First-principles data

[optB88-vdW] Al6P2AsSb3 (P3m1, #156): theoretical energy gap = 0.26 eV
[GW (G₀W₀@HSE06)] MgZn5S6 (P3m1): theoretical energy gap = 4.01 eV
[optB86b-vdW] Fe5NiGa2 (I4/mmm, #139), -1% biaxial strain in the (100) plane: theoretical energy gap = 0.00 eV
[rev-vdW-DF2] La3YSc4Sb4 (I4mm, #107), +1.8% shear strain between [001] and [100]: theoretical energy gap = 0.00 eV
[optB88-vdW] fluorite-type PtSn2, +1% biaxial strain in the (111) plane: theoretical energy gap = 0.00 eV
[HISS] FeIr2Al3 (P4/mmm): theoretical energy gap = 0.00 eV
[HSE06 hybrid DFT] V2Al (Cmcm, #63): theoretical energy gap = 0.00 eV
[HSE06 hybrid DFT] ZnSnN2 (R-3m): theoretical energy gap = 1.97 eV
[HSEsol] ScRhNiIn (F-43m): theoretical energy gap = 0.00 eV
[revPBE0] K2Li2SrP2 (R-3m, #166): theoretical energy gap = 0.17 eV
[GGA-PBEsol] NaSc2NbO6 (R3, #146): theoretical energy gap = 3.70 eV
[r2SCAN meta-GGA] Au4InPd7 (P-43m, #215): theoretical energy gap = 0.00 eV
[MS2] InAlPSb (R3m, #160), on the lattice of InGaPSb: theoretical energy gap = 0.00 eV
[vdW-DF3-opt1] TiAuSi2 (P4/mmm, #123): theoretical energy gap = 0.00 eV
[TASK] CoNiTe2O2 (P4mm), +1.2% biaxial strain in the (001) plane: theoretical energy gap = 0.00 eV
[r2SCAN meta-GGA] SnRuGe (F-43m, #216): theoretical energy gap = 0.00 eV
[r2SCAN+rVV10] NbVAl (Imma, #74): theoretical energy gap = 0.00 eV
[B3PW91] Ge3Si7 (I-4m2): theoretical energy gap = 1.48 eV; vs experiment: Si0.7Ge0.3 (alloy, amorphous): optical gap 1.5 eV (film, hydrogenated (a-SiGe:H), Tauc plot)
[B1WC] ordered AgBr0.75I0.25 (I-42m, #121): theoretical energy gap = 2.25 eV; vs experiment: AgBr0.75I0.25 (alloy, Fm-3m): band gap 2.45 eV (4.2 K, analysis of the indirect optical absorption edge)
[TM] TaAu (Cmcm), on the lattice of TaPt: theoretical energy gap = 0.00 eV
[HSE06 hybrid DFT] ZrCo2P2 (P-3m1, #164), +3% uniaxial strain along [11-20], other dimensions held: theoretical energy gap = 0.00 eV
[DD-RSH-CAM] InSnS3 (P-31m, #162): theoretical energy gap = 1.17 eV
[GW (G₀W₀@r2SCAN)] Pb5SSe2Te2 (R-3m, #166): theoretical energy gap = 0.83 eV
[r2SCAN+rVV10] Mg2C3 (C2/m, #12), -1.5% biaxial strain in the (100) plane: theoretical energy gap = 2.20 eV